First-principles data

Task: estimate the PET-OMAD-S (machine-learned potential) result for Ag2PdSn (space group Pmmn) (remark: without LO-TO splitting).
Answer: highest phonon wavenumber at q = 0 (without LO–TO splitting) 180 cm^-1

Task: estimate the PET-MAD-S 1.6 (machine-learned potential) result for In_W (site 1 of 2) in NbW2MoS8 (space group P3m1) (site fraction 1/6) (remark: doubtful: it includes the strain energy of another functional's geometry).
Answer: ΔE_sub 3.86 eV

Task: estimate the r²SCAN result for Fe2P-type Pt2Ge (space group P-62m).
Answer: density of states within about 0.4 eV of the Fermi energy 0.223 states/eV per atom

Task: estimate the AM05 result for S substituting for N in ZrNbN2 (space group P-6m2) (1 in 18).
Answer: density of states within about 0.4 eV of the Fermi energy 0.395 states/eV per atom

Q: What does HSE give for a nanosheet of CoNiBr4 (space group C2/m) (2-layer)?
A: The maximum spin magnetic moment on a single atom is 2.617 μ_B.

Q: What does GGA-PBE give for Se_Sb^{0} (next to 3 Se) in a sheet of BiSb3Se3Te3 (20-atom cell, chemical potentials of the pure elements) (remark: doubtful: it includes the strain energy of another functional's geometry)?
A: The defect formation enthalpy ΔHf is 1.16 eV.

Q: What does vdW-DF-cx give for a nanosheet of VSe2 (space group P-3m1) (2-layer) (remark: not the ground state)?
A: The density of states within about 0.2 eV of the Fermi energy is 0.772 states/eV per atom, the electron spin polarization in an energy window around EF is -2.84 % and the maximum spin magnetic moment on a single atom is 0.159 μ_B.

Task: estimate the SCAN result for O_i^{0} in TaNbC (space group P3m1) (27-atom host supercell).
Answer: density of states within about 0.4 eV of the Fermi energy 0.368 states/eV per atom

Q: What does r²SCAN give for a (0001)-oriented surface of 4H-Ge (13.4 Å thick hydrogen-passivated film)?
A: The electron affinity χ is 3.88 eV.

Q: What does GGA-PBEsol give for IrRu (space group C2/m)?
A: The density of states within about 0.4 eV of the Fermi energy is 0.925 states/eV per atom, the direction-averaged Drude plasma frequency is 8.023 eV, the bulk resistivity × MFP, directional mean is 4.968 10⁻¹⁶ Ω m² and the enthalpy of mixing ΔH_mix with respect to pure P63/mmc ruthenium and P63/mmc iridium is -79.78 meV/atom.

Q: What does GGA-PBEsol give for the (11-20) surface of ZnAl3C3 (space group R3m) (5.1 Å film)?
A: The surface formation energy is 1.84 J/m2.

Task: estimate the GGA-PBEsol result for Li_Na (site 3 of 3) in Na5Cl4Br (space group C2/m) (site fraction 1/15) (remark: doubtful: it relaxed to a cell whose proportions differ from the given one's by over 8%).
Answer: ΔE_sub 0.07 eV

Task: estimate the GGA-PBE result for Hf_V (site 2 of 2) in a sheet of V2MoO8 (site fraction 1/6).
Answer: unit-cell parameter a 3.710 Å, unit-cell parameter b 18.48 Å, out-of-plane distance between the outermost atoms 5.193 Å, avg. dopant–NN distance (5 neighbors) 2.033 Å and change in the in-plane area per atom 1.094 %

Q: What does GGA-PBE give for HfWO4 (space group P21)?
A: The compression modulus is 237 GPa.

Task: estimate the r²SCAN result for the (110) surface of Cu (space group Fm-3m) (5.1 Å film).
Answer: electron work function 4.43 eV
In experiments on the (110) surface of Cu (Fm-3m), the work function is 4.48 eV (single crystal, (110) face, photoelectric yield).

Task: estimate the GGA-PBE result for a nanosheet of NbS2.
Answer: ω_max(Γ) of the simulation cell 378.0 cm^-1